Simulation summary

At the PBE level, PtGe (P63/mmc) shows a formation energy per atom of -0.43 eV atom⁻¹. Measurements on PtGe (Pnma) find a formation enthalpy of -91 kJ/mol (by direct synthesis calorimetry).

According to PBEsol, Co2ZrSi2 (I4/mmm) has a cell volume per atom of 13.1 Å3/atom.

According to PBEsol, MgCd2ZnS4 (P3m1) (P3m1-ordered, unlike-pair fraction 10%) has an energy per atom referenced to the P3m1-ordered phase with 40% unlike pairs of 0.292 meV per atom.

According to PBE, Ni3Fe4 (C2/m) has a D(E) averaged from about 0.2 eV below to about 0.2 eV above EF of 1.036 states/eV per atom, a spin polarization around the Fermi energy of -45.24 % and a largest local spin magnetic moment μ_spin of 2.570 μ_B.

At the PET-OMat-S (machine-learned potential) level, PtNiGeSi (Pm) shows a Voigt–Reuss–Hill shear modulus of 45.53 GPa and a modulus of elasticity (Hill average) of 123.0 GPa.

At the LDA level, CrN (I4/mmm) (+1.5% shear strain between [110] and [001]) shows a largest local spin magnetic moment μ_spin of 1.919 μ_B. When unstrained CrN (phase not stated) is measured, the ordered moment is 2.4 μB (for Cr, 77 K).

At the SevenNet-0 (machine-learned potential) level, Hf2Zr4CN5 (P3m1) shows a Voigt–Reuss–Hill shear modulus of 106.0 GPa, a modulus of elasticity (Hill average) of 279.7 GPa, a C11 of 395.2 GPa, a C12 of 183.4 GPa, a C13 of 198.2 GPa and a C33 of 369.4 GPa.

At the PBEsol level, ordered InP0.375As0.625 (Pm) (Pm-ordered, unlike-pair fraction 50%) shows an energy per atom referenced to the Pm-ordered phase with 46% unlike pairs of -1.549 meV per atom.

According to MACE-MPA-0 (machine-learned potential), HfTaSi4 (P2/c) has a formation energy per atom of -0.45 eV atom⁻¹.

According to PBE+D3(BJ), PbZnTiS4 (R3m) has a magnetic moment of 0.02 Bohr magnetons per atom.

According to PBE, FeAsCl (Pmn21) (at a pressure of 7.5 GPa) (remark: without LO-TO splitting) has a highest Γ-point phonon frequency of 392 cm⁻¹.

At the PBE level, TiNb2CN2 (I4mm) shows a D(E) averaged from about 0.2 eV below to about 0.2 eV above EF of 0.412 states/eV per atom.

According to LDA, Al2NP (P3m1) (ε_biax = +1% in the (0001) plane) has a cell volume per atom of 14.9 Å3/atom.

At the HSE06@PBE level, beta-gallium selenide (P63/mmc) (ε_biax = -1% in the (0001) plane) shows a calculated lowest direct bandgap of 1.847 eV. In experiments on unstrained GaSe (P63/mmc), the smallest direct gap is 1.97 eV (powder, diffuse reflectance).

At the SevenNet-0 (machine-learned potential) level, YNi4Al (P-6m2) shows a Voigt–Reuss–Hill shear modulus of 59.99 GPa, a modulus of elasticity (Hill average) of 157.0 GPa, a C11 of 200.3 GPa, a C12 of 98.51 GPa, a C13 of 97.04 GPa and a C33 of 247.6 GPa.

According to PBEsol, RuCo2Si6 (P-3m1) (ε_biax = -1% in the (11-20) plane) has a unit-cell edge length a of 3.757 Å, a lattice parameter c of 9.550 Å, a mass density of 5.454 g/cm3, an average nearest-neighbour interatomic distance of 2.277 Å, a minimum first-shell distance around Ru of 2.414 Å and a longest Ru bond length in the first coordination shell of 2.496 Å.

According to GW (G0W0@PBE), ScTaN2F2 (P-4m2) has a calculated lowest direct bandgap of 4.061 eV.

According to Stillinger-Weber (force field), HgS (mercury sulfide) (P63mc) (P63mc configuration 1 prior to optimization) has a C44 of 21.88 GPa, a ν_VRH of 0.342, an isotropic aggregate VP of 3.623 km s⁻¹, a vt (polycrystal) of 1.775 km s⁻¹ and a Debye temperature from elastic wave velocities of 202.7 K. In experiments on HgS (cinnabar, P3121), the longitudinal speed of sound is 2.4 km/s and the transverse speed of sound is 1.27 km/s. In experiments on HgS (phase not stated), the Debye temperature is 152 K (calorimetric, extrapolated to 0 K).

At the SevenNet-l3i5+D3(BJ) (machine-learned potential) level, Al2ScInN4 (P2/m) (+1.6% uniaxial strain along [001]) shows an E_strain of 2.712 meV per atom and a uniaxial stress σ (positive in tension) of 5.374 GPa.

According to PET-MAD-S 1.6 (machine-learned potential), ordered Ga0.8Al0.2As (I-4m2) has a lowest zone-centre optic mode frequency (negative when imaginary) of 61.14 cm⁻¹.

At the LDA level, 6H-ZnS (P63mc) (started as P63mc (form 2)) (remark: doubtful: it includes the strain energy of another functional's geometry) shows a formation energy per atom of -0.89 eV atom⁻¹. Experimentally, ZnS (sphalerite, F-43m) has a formation enthalpy of -205.98 kJ/mol (298.15 K).

According to PET-MAD-S 1.6 (machine-learned potential), Nb2V2CN3 (Imm2) (uniaxially strained by +1.5% along [001]) has a cell volume per atom of 10.0 Å3/atom.

At the r2SCAN level, L12 VRh3 shows a C44 of 213.3 GPa, a ν_VRH of 0.245, an isotropic aggregate VP of 6.763 km s⁻¹, a vt (polycrystal) of 3.928 km s⁻¹ and a Debye temperature from elastic wave velocities of 545.9 K.

At the PBE level, SrTiO3 (strontium titanate) (Amm2) shows a cell volume per atom of 12.3 Å3/atom. When SrTiO3 (Pm-3m) is measured, the volume is 11.91 Å³/atom (diffraction).

At the PBEsol level, orthorhombic tridymite (silica) (C2221) (+3% [010] uniaxial strain, lateral dimensions fixed) shows a conduction-band effective mass of 0.56 m_0. Experiment gives SiO2 (amorphous) an electron mass of 0.5 m_e (film, tunnelling effective mass, thermally grown thin oxide, Fowler-Nordheim tunnelling).

According to PBEsol, Ca3PSb (Pmm2) (ε_biax = -0.75% in the (010) plane) has a longest P bond length in the first coordination shell of 2.887 Å and an εzz (z normal to the (010) plane) of 0.448 %.

At the r2SCAN level, NbS2 (niobium disulfide) (R3m) (at a pressure of 8 GPa) shows a D(E) averaged from about 0.2 eV below to about 0.2 eV above EF of 0.774 states/eV per atom and a Fermi velocity averaged over the Fermi surface of 2.843 10⁵ m/s.

According to PBEsol, Ge3SiO8 (P2/m) has a cell volume per atom of 9.1 Å3/atom.

According to LDA (VWN), Cs2Ca2Cl5Br (Cmmm) has a conduction-band effective mass of 0.36 m_0.

At the PBE+rVV10L level, HfMoN2 (Pmmn) (remark: doubtful: it includes the strain energy of another functional's geometry) shows a formation energy per atom of -1.15 eV atom⁻¹.

At the r2SCAN level, ScN (F-43m) (on the lattice of GaN) (remark: without LO-TO splitting) shows a highest Γ-point phonon frequency of 710 cm⁻¹. Measurements on ScN (Fm-3m) find a highest zone-centre phonon of 340.7 cm⁻¹ (film, spectroscopic ellipsometry).

According to HSE06, Sc8AlInN10 (R-3m) has a calculated energy gap of 1.18 eV.